With GGA-PBEsol, we obtain for Ca3LaIr (P4/mmm) a net magnetic moment μ of 0.0 μB per atom.

Calculations on Na₅(IO₃)₄F·2H₂O (I4, #79) with r2SCAN+rVV10 yield a V/N of 15 Å3/atom.

With HSE, we obtain for BeB₃₈As₃₈Te (P3, #143) a net magnetic moment μ of 0.0 μB per atom.

With r²SCAN, we obtain for MgSiN₂ (P-4m2, #115) a calculated density of 3.19 g/cc and a cohesive energy Ec of 5.19 eV/atom. As measured, MgSiN2 (Pna21) has a density of 3.12 g/cm³ (X-ray density, X-ray powder diffraction).

With MPB, on r2SCAN with the gap of HSE06, we obtain for Li₈TaNb₇O₂₄ (R3, #146) a shortest anomalous-dispersion wavelength λ_min of a waveguide of 622 nm.

With r²SCAN, we obtain for CsInSb₄ (Fdd2, #43) a V/N of 37 Å3/atom.

Calculations on a (100)-oriented surface of IrV₃O₈ (Imm2, #44) with r²SCAN yield a surface formation energy of 0.5 J/m².

With HSE, we obtain for 2H-WS2 (P63/mmc) a HSE06 minimum same-k energy spacing from the lowest conduction band to the next near the conduction band minimum (up to 5 eV) of 0.72 eV and a limited electron density-of-states effective mass (HSE06) of 1.73 m₀.

With r²SCAN, we obtain for La₃SbO₃ (C2/c, #15) a calculated energy band gap of 0.1 eV.

With r²SCAN, we obtain for VMnFe₅Co (C2/m, #12) a bulk modulus K of 161 GPa.

Calculations on RuRhAl₂ (Fm-3m, #225) (spin-orbit: if heavy) with r²SCAN yield a ρph(300 K) along the best-conducting direction (r2SCAN, SOC-corrected where applicable) of 2.72 μΩ·cm, a resistivity along the most resistive direction divided by that along the least resistive (r²SCAN, any spin-orbit correction included) of 1.00, an electrical resistivity due to phonon scattering at 77 K in the Ziman approximation, using r2SCAN with any correction for spin-orbit interaction of 0.28 μΩ·cm, a r2SCAN phonon-limited temperature coefficient of resistivity α at 300 K with any correction for spin-orbit coupling of 0.398 % per K, a r2SCAN Drude scattering time τ of electrons at 300 K, including any SOC correction of 43.1 fs and a Drude plasma frequency from r2SCAN, SOC-corrected where applicable of 6.46 eV.

Calculations on MgTe (F-43m) with r2SCAN+rVV10 yield a V/N of 33 Å3/atom. Experimentally, MgTe (P63mc) has a volume of 32.42 Å³/atom (diffraction).

Calculations on MoRuSi (F-43m) with r2SCAN+rVV10 yield an E_form of -0.3 eV/atom.

With HSE, we obtain for SrSnIr₂O₆ (C2/m, #12) a net magnetic moment μ of 0.0 μB per atom.

Calculations on Cs3YBiSb (Pccm) with Boltzmann equation in r2SCAN yield a coherence fraction κC/(κP + κC) at 300 K from r2SCAN BTE calculations of 21.43 %, a κL anisotropy (max/min) at 300 K from the r²SCAN phonon BTE of 2.27, a lowest directional κL at 300 K (r2SCAN, phonon BTE) of 0.27 W/mK, a mean phonon Γ/ω at 300 K (r2SCAN BTE) of 4.04 % and a directionally averaged lattice contribution to the thermal conductivity at 300 K (DFT, r2SCAN) of 0.40 W/mK.

Calculations on Li₂TiS₃ (Fddd, #70) with r²SCAN yield a bulk modulus K of 56 GPa.

Calculations on Mg₃NiSi₂O₈ (R-3m, #166) with r2SCAN+U yield a bulk modulus K of 200 GPa.

Calculations on Mg₄Se₃S (P-43m, #215) with r²SCAN yield a bulk modulus K of 52 GPa.

Calculations on AlTiN₂ (P4/mmm, #123) with r2SCAN+rVV10 yield an E_form of -1.6 eV/atom.

With HSE06 with spin-orbit coupling where it matters, at 300 K, we obtain for Li4YZnP3 (R3m) a conduction-band DOS effective mass from HSE06 of 1.39 m₀.

With r2SCAN+rVV10, we obtain for Ag₂Hg (Immm, #71) a net magnetic moment μ of 0.0 μB per atom.

Calculations on CaY2S3 (C2/m) with r²SCAN yield a lowest plasma energy ħω_p over all polarisations of 4.19 eV, an Ep,mid/Ep,max of the three principal plasma energies of 0.99, an integrated solar absorptance A_sol of an optically flat surface of 33 %, a T_vis (daylight, 10 nm thick film) of 87 %, a quasi-static Q_LSPR (−ε1/ε2) at 633 nm of 2.88 and a reflectance (633 nm) of 77 %.

Calculations on Ba₂CeThAs₄ (Imma, #74) (temperature: 600, bands: hse06, carriers: holes, doping: 19) with strained cells' stresses (r2SCAN+rVV10) yield a longitudinal elastic constant supplied to AMSET of 108 GPa.

Calculations on RuBe3 (Pnma) with Meep, on r2SCAN with the gap of HSE06 yield a contrast for dense lines and spaces on the mask of 94.4 % and a mask ΔBF between two pitches of 6.3 nm.